compound  symmetry  system  functional  remark  theoretical band gap [eV]  experimental value
Mg₅Zr₄  -  slab model of the (101) surface, ~8 Å thick ({103} of the parent tetragonal lattice), outermost Mg replaced by Zn  HSE  -  0.00  -
ScNi2Ge3  I4/mmm  (001) surface, 11.9 Å film  HISS  -  0.00  -
V₃CrSe₈  R-3m  2D form, layer number N = 1  HSE03  -  0.00  -
HfWPd₂Si₂  Pmn2₁  -  r²SCAN  -  0.00  -
ordered Ta₀.₇₅Nb₀.₂₅P  Imm2  -  r²SCAN  -  0.00  -
Ti2TaBi  -  (110) film, about 12 Å thick  HSE12s  -  0.00  -
Sc₂PtPdGa₄(010) surface  Amm2  6.3 Å thick  HSE  -  0.00  -
CaRhBi  Pnma  (100) surface, 10.9 Å film  HSEsol  -  0.00  -
LuAuSi  P-6m2  -  HSE  -  0.00  -
CuInS2  -  (010) film, about 8 Å thick (on the ordered crystal's own axes), with Te for the outermost S  HISS  -  2.28  -
MgSc₃In₂  -  slab model of the (10-10) surface, approximately 9 Å thick, {211} in cubic notation, with aluminum replacing the outermost indium  GGA-PBEsol  -  0.00  -
SnSiAs₂S₂  P1  -  DFT-LDA  -  0.89  -
MnFeNiGa(110) surface  F-43m  6.0 Å thick  HISS  -  0.00  -
FeCo₄Ge(100) surface  C2/m  14.9 Å thick  HISS  -  0.00  -
Mn4Fe3RuNi4Ga4  P-43m  -  HSE  -  0.00  -
BaSrSn₂F₁₂  R-3m  -  mBEEF  -  5.95  -
Sc₅NO₅  C2/m  -  DFT-LDA  -  0.00  -
Zn₃CdGa₂N₂O₄  P1  -  HSE  -  2.20  -
Ta2MoPt  P4/mmm  -  HSE  -  0.00  -
NbPtGe(11-20) surface  P-6m2  10.8 Å thick  MS-PBEl  -  0.00  bulk NbPtGe (Pnma): band gap 0 eV (metallic, no gap)
SrPt₂In₂  C2/m  -  r²SCAN+SOC  -  0.00  -
ordered Ta₀.₁Nb₀.₉(110) surface  P4/mmm  6.9 Å thick  HSE  -  0.00  -
MnCoO₄  Imma  -  HSE  doubtful  2.57  -
Ta₂Co₃Sn(10-10) surface  P6₃/mmc  12.9 Å thick  r²SCAN+rVV10  -  0.00  -
ZrTi2SnSe8  P2/m  -  optPBE-vdW  -  0.00  -
Cd₂P₃I(010) surface  C2/c  13.9 Å thick  HSE  -  0.89  bulk Cd2P3I (C2/c): band gap 1.74 eV (powder)
La₄Pd₂Ag₅  P2/m  -  mBEEF  -  0.00  -
BaSr₂In₃(110) surface  P4/mmm  8.6 Å thick  HSE  -  0.00  -
Ba₄AlIn₃Sn₄H₄  P3m1  -  HSE  -  0.90  -
Ti₂Ni(010) surface  Cmcm  8.6 Å thick  HSE  -  0.00  -
CdO  P63/mmc  (0001) surface, 4.7 Å film  HSE12  -  2.24  CdO (Fm-3m): optical gap 2.3 eV (undoped)
Ti₂NbSb  -  slab model of the (110) surface, ~10 Å thick, indexed on the ordered crystal's axes, outermost Sb replaced by As  HSEsol  -  0.00  -